DFT results

crystal, symmetry, case, theory, remark, result, experiment
As3Mn9Te4, I-4m2, "double counting: fixed, bands: r2scan, kelvin: 600", r2SCAN+DMFT at 600 K with a fixed double counting, -, "change in resistivity ρ on lowering the assumed scattering rate from Γ to Γ/10 2 %; S²σ (paramagnetic, DMFT, T = 600 K) 0.1 μW/(cm K²); electronic thermal conductivity κe in the paramagnetic state at 600 K from DMFT 1.4 W/m·K", -
InO3Ta, R3m, -, r2SCANh, -, formation energy -2.3 eV/atom, -
CaPb4Se5, P4/nmm, -, r2SCAN's bands fitted to HSE06's (with spin-orbit coupling), -, E_CBM − E_VBM of the bands used (HSE06+SOC) 0.49 eV, -
BaCsSb, Pnma, -, r²SCAN, -, bulk modulus 18 GPa, -
Hf3O12Sn4Ti, R-3, -, r²SCAN, -, net magnetization 0.0 Bohr magnetons per atom, -
MgSb2S4, Pnma, -, r2SCAN+rVV10, -, mean atomic volume 23 Å³ per atom, -
Cu5SiZn, P4/mmm, -, r²SCAN, -, D_calc 7.64 g/cc; decomposition energy (negative if stable) 81 meV atom⁻¹; atomization energy per atom 3.67 eV/atom; DOS at the Fermi level 0.27 per eV per atom, -
O8SrThV2, I-4, temperature: 300, "Boltzmann equation in PET-MAD, on a structure that the potential relaxed and DFT didn't", -, "Tr(κL)/3 at 300 K (BTE, ML interatomic potential) 4.19 W/m·K; maximum directional lattice thermal conductivity κ_lat at T = 300 K (BTE with MLIP force constants) 4.65 W/m·K; lattice thermal conductivity along the least conductive direction at 300 K (BTE, machine-learned potential) 3.27 W/m·K; κL,max/κL,min at 300 K (MLIP, BTE) 1.42; directionally averaged lattice thermal conductivity κL of the isotopically pure crystal at 300 K from the phonon BTE with an ML potential 4.19 W/m·K; MLIP-predicted mean relative line width of the phonon modes at 300 K from the Peierls-Boltzmann equation 1.84 %", -
Ge7Se, P2/m, -, HSE06, -, theoretical band gap 0.4 eV, -
AgLuS2, I41md, -, HSE06, -, theoretical band gap 1.9 eV, -
Na3O12Re4, Im-3, -, r²SCAN, -, D_calc 7.57 g/cc; decomposition energy (negative if stable) 25 meV atom⁻¹; atomization energy per atom 5.41 eV/atom; DOS at the Fermi level 0.33 per eV per atom, -
IScTe, Pmmn, -, rev-vdW-DF2, -, D_calc 4.99 g/cc; decomposition energy (negative if stable) 7 meV atom⁻¹, -
barium iodate (Ba(IO3)2), Pbcn, -, r²SCAN, -, high-frequency dielectric constant ε∞ (r2SCAN) 3.86, -
hafnium(IV) nitride (Hf3N4), Cmcm, -, HSE06, -, theoretical Eg (direct) 1.06 eV; D_calc 11.83 g/cc; decomposition energy (negative if stable) 27 meV atom⁻¹, "Hf3N4 (cubic (c-Hf3N4), I-43d): density 13.06 g/cm³; Hf3N4 (cubic Th3P4 type, I-43d): band gap 1.8 eV (nearly direct; spectroscopy combined with theory, soft X-ray spectroscopy)"
BaCu3O4, Cmmm, temperature: 300, r2SCAN+U, -, "4-phonon to total scattering rate ratio τ_4ph⁻¹/τ_tot⁻¹ for heat-carrying modes (phonon BTE, r2SCAN+U, 300 K) 8.1 %; Λ50 (r2SCAN+U phonon BTE, 300 K) 9.1 nm", -
BaBi4O15Sn4, Cmc21, (011) surface, r²SCAN, -, ionization energy 6.2 eV, -
Mg2SeTe, P3m1, -, r2SCAN+rVV10, -, bulk modulus 43 GPa, -
AgRb2Se4V, Fddd, -, r2SCAN+rVV10, -, mean atomic volume 30 Å³ per atom, volume 30.71 Å³/atom (diffraction)
IrSbTe, P213, -, SCAN, -, mean atomic volume 22 Å³ per atom, -
O4PtZn2, Imma, -, r²SCAN, -, formation energy -1.2 eV/atom, -
La3Ge6N11, P4bm, (201) surface, r²SCAN, may be polar, surface energy γ 1.7 J m⁻², -
HgTe5, P3221, "temperature: 300, bands: hse06, carriers: electrons, doping: 19", "AMSET without the carriers' screening of phonons (r2SCAN's bands fitted to HSE06's, with spin-orbit coupling)", -, "ratio of POP to total scattering rate for electrons in the pristine crystal at T = 300 K 81 %; intrinsic electron–polar-phonon scattering rate at 300 K 35.9 per ps; σ (AMSET, ne = 10¹⁹ cm⁻³, T = 300 K) 68 S/cm; AMSET thermopower at n = 10¹⁹ cm⁻³ and T = 300 K -354 μV K⁻¹", -
Cu2ZnTi2Ta2O12, Pnn2, -, r2SCAN+U, -, bulk modulus 223 GPa, -
B3Hf3N, R-3m, (0001) surface, r²SCAN, -, electron work function 4.7 eV, -